Simulation summary

## hexagonal TaP (#187), (0001) in-plane biaxial strain of +2.4%
DFT-PBE results
remark: without LO-TO splitting
highest-frequency Γ mode without LO–TO splitting: 351 1/cm
experiment: unstrained TaP (I41md): highest zone-centre phonon = 411 cm⁻¹ (single crystal, Raman at room temperature)

## NiBr2 (R-3m), +2.4% biaxial strain in the (0001) plane, other dimensions held
PBE+D3(BJ) results
remark: without LO-TO splitting
highest-frequency Γ mode without LO–TO splitting: 197 1/cm

## orthorhombic MnCoNi2 (#25)
MEAM (force field) results
remark: without LO-TO splitting
highest-frequency Γ mode without LO–TO splitting: 304 1/cm

## Ga2AlAs3 (P3m1), +3% biaxial strain in the (0001) plane
PET-OMAD-S+D3(BJ) (machine-learned potential) results
remark: without LO-TO splitting
highest-frequency Γ mode without LO–TO splitting: 361 1/cm

## tetragonal Hg2BrI (#107), (110) in-plane biaxial strain of +3%
DFT-PBEsol results
remark: without LO-TO splitting
highest-frequency Γ mode without LO–TO splitting: 182 1/cm

## MgZn3S4 (P3m1), +0.75% biaxial strain in the (0001) plane
DFT-PBEsol results
remark: without LO-TO splitting
highest-frequency Γ mode without LO–TO splitting: 384 1/cm

## hexagonal WMo3N4 (#187)
SevenNet-0 (machine-learned potential) results
remark: without LO-TO splitting
highest-frequency Γ mode without LO–TO splitting: 568 1/cm

## rhombohedral Sr2BiTaO6 (#148), (0001) in-plane biaxial strain of +3%
DFT-PBEsol results
remark: without LO-TO splitting
highest-frequency Γ mode without LO–TO splitting: 719 1/cm

## SrMgSe2 (R-3m)
PET-MAD-S 1.6 (machine-learned potential) results
remark: without LO-TO splitting
highest-frequency Γ mode without LO–TO splitting: 267 1/cm

## α-quartz SiO2 (P3121), -1% biaxial strain in the (0001) plane
Vashishta (force field) results
remark: without LO-TO splitting
highest-frequency Γ mode without LO–TO splitting: 588 1/cm
experiment: unstrained SiO2 (P3221): highest zone-centre phonon = 1157 cm⁻¹ (1.5 K, infrared reflectivity fit)

## half-Heusler NbFeSb
DFT (LDA) results
remark: without LO-TO splitting
highest-frequency Γ mode without LO–TO splitting: 274 1/cm

## tetragonal PtH4 (#109)
DFT-PBEsol results
remark: without LO-TO splitting
highest-frequency Γ mode without LO–TO splitting: 2288 1/cm

## SiGe (P-6m2), -1.6% uniaxial strain along [11-20]
GFN1-xTB (tight binding) results
remark: without LO-TO splitting
highest-frequency Γ mode without LO–TO splitting: 445 1/cm
experiment: Si0.5Ge0.5 (diamond-type random alloy, Fd-3m): highest zone-centre phonon = 490 cm⁻¹ (film, 300 K, Raman scattering)

## trigonal CoCu2Ni (#156)
PET-OMat-S (machine-learned potential) results
remark: without LO-TO splitting
highest-frequency Γ mode without LO–TO splitting: 283 1/cm

## cubic ZrPtGe (#216)
DFT-PBE results
remark: without LO-TO splitting
highest-frequency Γ mode without LO–TO splitting: 206 1/cm

## tetragonal NaGa4 (#139), (001) in-plane biaxial strain of -2.4%
DFT-PBEsol results
remark: without LO-TO splitting
highest-frequency Γ mode without LO–TO splitting: 256 1/cm

## anatase HfO2 (I41/amd)
DFT-PBEsol results
remark: without LO-TO splitting
highest-frequency Γ mode without LO–TO splitting: 656 1/cm
experiment: HfO2 (monoclinic, P21/c): highest zone-centre phonon = 774 cm⁻¹ (highest Raman-active mode, Raman spectroscopy)

## monoclinic AgP2 (#14)
DFT-PBE results
remark: without LO-TO splitting
highest-frequency Γ mode without LO–TO splitting: 454 1/cm

## WTe2, sheet
DFT (r2SCAN) results
remark: without LO-TO splitting
highest-frequency Γ mode without LO–TO splitting: 246 1/cm

## R8 Si, -0.5% uniaxial strain parallel to [0001]
DFT (r2SCAN) results
remark: without LO-TO splitting
highest-frequency Γ mode without LO–TO splitting: 480 1/cm
experiment: unstrained Si (Fd-3m): highest zone-centre phonon = 520 cm⁻¹ (Raman scattering)

## orthorhombic Fe2PtNiB2 (#42)
PET-OMat-S (machine-learned potential) results
remark: without LO-TO splitting
highest-frequency Γ mode without LO–TO splitting: 501 1/cm

## orthorhombic BeBr2 (#72), +3% uniaxial strain parallel to [001]
PBE+D3(BJ) results
remark: without LO-TO splitting
highest-frequency Γ mode without LO–TO splitting: 580 1/cm
experiment: unstrained BeBr2 (Ibam): highest zone-centre phonon = 585 cm⁻¹ (powder, Raman spectroscopy)

## monoclinic Li3Sn2Bi2 (#12)
PET-MAD-S 1.6 (machine-learned potential) results
remark: without LO-TO splitting
highest-frequency Γ mode without LO–TO splitting: 350 1/cm

## monoclinic GeSi2O6 (#5), +2% uniaxial strain parallel to [100]
rigid-ion Morse (force field) results
remark: without LO-TO splitting
highest-frequency Γ mode without LO–TO splitting: 1046 1/cm

## orthorhombic Ti3Hf2Nb3Si8 (#25)
PET-OMat-S (machine-learned potential) results
remark: without LO-TO splitting
highest-frequency Γ mode without LO–TO splitting: 391 1/cm

## tetragonal K2In2IClBr2 (#99)
DFT (r2SCAN) results
remark: without LO-TO splitting
highest-frequency Γ mode without LO–TO splitting: 121 1/cm

## monoclinic IrCo (#6)
PET-OMat-S (machine-learned potential) results
remark: without LO-TO splitting
highest-frequency Γ mode without LO–TO splitting: 256 1/cm

## tetragonal Al3PAs2 (#119)
r2SCAN+rVV10 results
remark: without LO-TO splitting
highest-frequency Γ mode without LO–TO splitting: 437 1/cm

## B1 InP
DFT-PBEsol results
remark: without LO-TO splitting
highest-frequency Γ mode without LO–TO splitting: 169 1/cm
experiment: InP (zinc blende, F-43m): highest zone-centre phonon = 305 cm⁻¹ (single crystal, 300 K, Raman scattering)

## orthorhombic SiTeO4 (#65), in the GeTeO4 lattice
DFT-PBEsol results
remark: without LO-TO splitting
highest-frequency Γ mode without LO–TO splitting: 665 1/cm

## cubic ZrN
SevenNet-l3i5 (machine-learned potential) results
remark: without LO-TO splitting
highest-frequency Γ mode without LO–TO splitting: 452 1/cm

## rhombohedral HgZnSe2 (#160)
AM05 results
remark: without LO-TO splitting
highest-frequency Γ mode without LO–TO splitting: 224 1/cm